Computed values

Compound  Symmetry  Theory  Remark  Volume [Å^3/atom]  expt.
L12 YIn3  -  PET-OMAD-S (machine-learned potential)  -  23.8  volume 24.33 Å³/atom (diffraction)
Al10 In1 Mg1  C2/m, monoclinic  PBE  -  17.8  -
La1 Si2 Ti1  Pmc2_1, orthorhombic  PBE  -  21.3  -
wurtzite GaP  -  LDA  -  19.6  GaP (F-43m): volume 20.24 Å³/atom (diffraction)
rhombohedral GeSe  R3m  PBE  -  23.6  GeSe (Pnma): volume 22.91 Å³/atom (diffraction)
NaTl-type LiCd  Fd-3m  PET-MAD-S 1.6 (machine-learned potential)  -  18.5  -
beta-Ag2Te  -  MACE-MPA-0 (machine-learned potential)  -  23.5  volume 22.61 Å³/atom (diffraction)
cubic InN  -  r2SCAN  -  15.7  InN (P63mc): volume 15.39 Å³/atom (diffraction)
Be1 S1 Te1 Zn1  Cm, monoclinic  PBEsol  -  20.3  -
Ga6 N1 P5  Cm, monoclinic  r2SCAN  -  18.6  -
R-Nb2O5  -  revPBE  -  14.6  volume 14.64 Å³/atom (diffraction)
Hg2 Se1 Te1  R3m, rhombohedral  r2SCAN  -  32.6  -
diamond cubic Si  Fd-3m, cubic  CHGNet 0.3.0 (machine-learned potential)  -  20.4  volume 20.02 Å³/atom (298 K, diffraction)
Hf1 O2 S6 Ti1 Zr2  C2, monoclinic  MACE-MPA-0+D3(BJ) (machine-learned potential)  -  21.7  -
S1 Te2 Zn3  P3m1, trigonal  Stillinger-Weber (force field)  -  25.5  -
Bi1 Sb1 Te3  R3m, rhombohedral  PET-OMat-S+D3(BJ) (machine-learned potential)  -  32.9  -
Hf1 O8 Ti2 Zr1  P2, monoclinic  SevenNet-0 (machine-learned potential)  -  13.2  -
Co2 Ni2 Pt1  R3m, rhombohedral  PBEsol  -  11.6  -
Cl2 Fe1  P4_2/mnm, tetragonal  MACE-MPA-0 (machine-learned potential)  not the ground state  22.3  Cl2 Fe1 (R-3m): volume 21.91 Å³/atom (diffraction)
A15 Nb3Sn  Pm-3n, cubic  PBEsol  -  18.1  volume 18.64 Å³/atom (diffraction)
Ge1 Mg2 O12 Sn3 Zn2  R3, rhombohedral  rigid-ion Morse (force field)  -  11.0  -
SrZn2N2  P-3m1  PBE  -  13.8  -
As1 B1 Bi1 In1  R3m, rhombohedral  PET-OMat-S (machine-learned potential)  -  25.5  -
Cd1 S1 Se1 Zn1  R3m, rhombohedral  Stillinger-Weber (force field)  -  23.6  -
Al1 Ga1 N2  P3m1, trigonal  PET-OMAD-S+D3(BJ) (machine-learned potential)  -  10.7  -
N2 S1 Se1 Ta2  P4mm, tetragonal  PET-OMat-S (machine-learned potential)  -  13.5  -
B2 Co3 Lu1  P6/mmm, hexagonal  MACE-MPA-0 (machine-learned potential)  -  10.6  volume 10.77 Å³/atom (diffraction)
HfTiS4  P2/m  PBE+D3(BJ)  -  19.8  -
Co1 Mn1 V2  P4/mmm, tetragonal  PBEsol  -  11.6  -
Ba1 C1 O3  Pnma, orthorhombic  LDA  -  14.3  volume 15.22 Å³/atom (diffraction)
In2Al3As4Sb  Cm  PET-OMAD-S (machine-learned potential)  -  26.1  -
Ga1 In1 N2  R-3m, rhombohedral  PBE  -  11.4  -